DFT results

PbSi5C6 (P3m1) was studied in PBE+rVV10L (remark: doubtful: it includes the strain energy of another functional's geometry), where its E_form equals 0.18 eV/atom.
Measurements on ReO3 (Pm-3m) find a volume of 13.02 Å³/atom (diffraction). Within PBEsol, ReO3 (P6322) is found to have a mean atomic volume of 11.3 A^3/atom.